First-principles data

According to r2SCAN+rVV10, KTlPbS2 (C2/m) has a lead electric field gradient (Vzz) of -30.8 ×10²¹ V/m² and an EFG asymmetry (Pb) of 0.66.

According to DFT-r2SCAN, ThOs2Si2 (I4/mmm) has a stiffness coefficient c11 of 327 GPa, a stiffness coefficient c12 of 150 GPa, a stiffness coefficient c13 of 121 GPa, a stiffness coefficient c33 of 287 GPa, a stiffness coefficient c44 of 104 GPa and a stiffness coefficient c66 of 136 GPa.

At the r2SCAN+rVV10 level, KHg2GaBr4 (Fddd) shows an E above hull of 152 meV/atom, an E_coh per atom of 2.28 eV per atom, a D_calc of 4.61 g/cm³ and a spin-orbit-corrected formation energy per atom of -0.836 eV per atom.

According to DFT-r2SCAN, LaYO3 (lanthanum yttrium oxide) (C2) has an electron effective mass along a direction 6° from the reciprocal axis c* of 0.72 m_0 and a conduction-band effective mass normal to that direction of 0.67 m_0.

At the DFT-r2SCAN level, LaAgMo2O8 (silver lanthanum molybdate) (P-3m1) shows a minimum Mo–O interatomic distance of 1.71 Å, a minimum La–O interatomic distance of 2.40 Å and a minimum Ag–O interatomic distance of 2.55 Å.

At the r2SCAN+U level, Mg2CrTa2O8 (P-1) shows an incompressibility of 128 GPa.

According to r2SCAN+U, SrFePuO6 (P-31c) has a mean atoms-in-molecules (AIM) basin volume for Sr of 17.7 Å^3, a mean atoms-in-molecules (AIM) basin volume for Fe of 7.8 Å^3, a mean atoms-in-molecules (AIM) basin volume for Pu of 13.1 Å^3 and a mean atoms-in-molecules (AIM) basin volume for O of 15.6 Å^3.

According to DFT-r2SCAN, NbAlB4 (Immm) has an incompressibility of 241 GPa.

At the r2SCAN + spin-orbit coupling level, SrNi2S4 (P2_1/m) shows a r2SCAN-calculated gap including spin-orbit effects of 0.68 eV.

According to DFT-r2SCAN, Mn5Co (Cmmm) has an incompressibility of 94 GPa.

According to r2SCAN+rVV10, Ba3IrZn (P2_1/m) has a Ba 5d partial density of states at the Fermi level per eV per Ba atom of 0.78, an Ir 5d partial density of states at the Fermi level per eV per Ir atom of 0.24 and a Zn 3d partial density of states at the Fermi level per eV per Zn atom of 0.006.

According to DFT-r2SCAN, CaB3O4(OH)3·H2O (P2_1/c) has a V/N of 8.2 A^3/atom. Measurements on CaB3H5O8 (P21) find a volume of 8.30 Å³/atom (diffraction).

At the DFT-r2SCAN level, Zr3S (Cmcm) shows a ⟨ε2^inter⟩ (800–2500 nm) of 41.

At the DFT-r2SCAN level, PbRhPuO6 (P-31c) shows an electron effective mass in the ab plane of 4.8 m_0.

At the DFT-r2SCAN level, Hf2PdGa (Amm2) (remark: metallic, and in good metals electrons carry most of the heat) shows a bulk-to-shear modulus ratio of 2.53, a longitudinal speed of sound of 4.30 km/s, a transverse sound velocity of 2.19 km/s, a Debye-averaged speed of sound of 2.45 km/s, a Debye characteristic temperature of 276 K and an amorphous limit of the lattice thermal conductivity of 0.69 W m-1 K-1.

According to DFT-r2SCAN, YbRhGe (Pnma) has a real part of the relative permittivity at 633 nm of -1.7 and an ε″(633 nm) of 15.

According to r2SCAN+U, NaCuPd2F8 (C2/m) has an E_f of -1.80 eV per atom.

At the r2SCAN+U level, NaPuF5 (P-1) shows a minimum Pu–F interatomic distance of 2.11 Å and a minimum Na–F interatomic distance of 2.26 Å.

According to r2SCAN+U shifted to the HSE06 gap, Fe2Cr3O12 (P-1) has a n at 589 nm along the indicatrix axis 27° from the crystallographic c axis of 2.37, a real part of the refractive index at 589 nm with the electric field 26° off the b axis of 2.40 and a principal refractive index at 589 nm (32° from a) of 2.42.

At the DFT-r2SCAN level, Y2CF (P2/m) shows a G of 55.2 GPa, a Young's modulus of 139 GPa, a negative ratio of transverse to axial strain of 0.26, a D_calc of 4.80 g/cm³, an incompressibility K of 95.1 GPa and a universal anisotropy index A^U of 0.26.

According to DFT-r2SCAN, Zr3Te (P2_1/m) has a bare Drude plasma energy of 2.53 eV, an unscreened plasma energy (minimum over polarisation directions) of 1.83 eV, a first (lowest) plasmon energy of 17.42 eV, a solar absorptivity of the opaque material of 45 %, a visible light transmission (VLT) through a 10 nm film of 23 % and a spectral width of the indefinite-permittivity range of 0.00 eV.

At the DFT-r2SCAN level, Ho3Ir (Pnma) shows a V/N of 26.0 A^3/atom.

According to r2SCAN+rVV10 shifted to the HSE06 gap, KCuIF (P3m1) has a RI (long-wavelength limit) of 1.90, a high-frequency dielectric constant ε∞ of 3.62, a real part of the complex refractive index at 589 nm of 1.97, a Δn (long-wavelength limit) of 0.247, a refractive-index anisotropy at 589 nm of 0.299 and an Abbe number (νd) of 17.

At the r2SCAN+rVV10 level, C13H10BrNO2 (P-1) shows a nitrogen electric field gradient (Vzz) of -8.36 ×10²¹ V/m², an EFG asymmetry (N) of 0.41, a magnitude of the N quadrupole coupling constant of 4.13 MHz, a highest NQR transition frequency for N of 3.52 MHz, a bromine electric field gradient (Vzz) of 73.5 ×10²¹ V/m² and an EFG asymmetry (Br) of 0.05.

According to DFT-r2SCAN, Y2Cu4InGe3 (P-4m2) has a real part of the relative permittivity at 633 nm of 4.0 and an ε″(633 nm) of 19.

At the DFT-r2SCAN level, Ba2PdPt4Ga3 (P-4m2) shows a barium electric field gradient (Vzz) of -0.83 ×10²¹ V/m², an EFG asymmetry (Ba) of 0.43, a magnitude of the Ba quadrupole coupling constant of 4.72 MHz, a highest NQR transition frequency for Ba of 2.43 MHz, a palladium electric field gradient (Vzz) of -0.87 ×10²¹ V/m² and an EFG asymmetry (Pd) of 0.00.

At the DFT-r2SCAN level, AgAuF5 (P-1) shows a band gap pressure coefficient of -3.2 meV/GPa, a computed band-gap deformation potential dE_g/d ln V of 0.08 eV, a computed logarithmic volume derivative of the minimum direct bandgap of -0.35 eV, a normalized volume derivative of the magnetic moment, (V/M)(dM/dV) of 0.11 and an incompressibility K of 24.2 GPa.

At the DFT-r2SCAN level, La3Zn3Ga8 (C2/m) shows an E_f of -0.53 eV per atom.

At the DFT-HSE06 level, LuTiO3Cl (C2/m) shows a computed Eg of 4.81 eV.

At the r2SCAN+rVV10 level, Rb2Co3Se4 (Fmmm) shows an E above hull of 67 meV/atom, an E_coh per atom of 3.70 eV per atom and a D_calc of 5.17 g/cm³.

According to r2SCAN+rVV10, C7H14N2O4 (P-1) has a stiffness coefficient c44 of 4.5 GPa, a stiffness coefficient c55 of 9.2 GPa, a stiffness coefficient c66 of 7.2 GPa, a stiffness coefficient c14 of 1.5 GPa, a stiffness coefficient c15 of 3.4 GPa and a stiffness coefficient c16 of 5.4 GPa.

According to DFT-r2SCAN, TiNb3Ga4 (Pmn2_1) has an E_f of -0.35 eV per atom.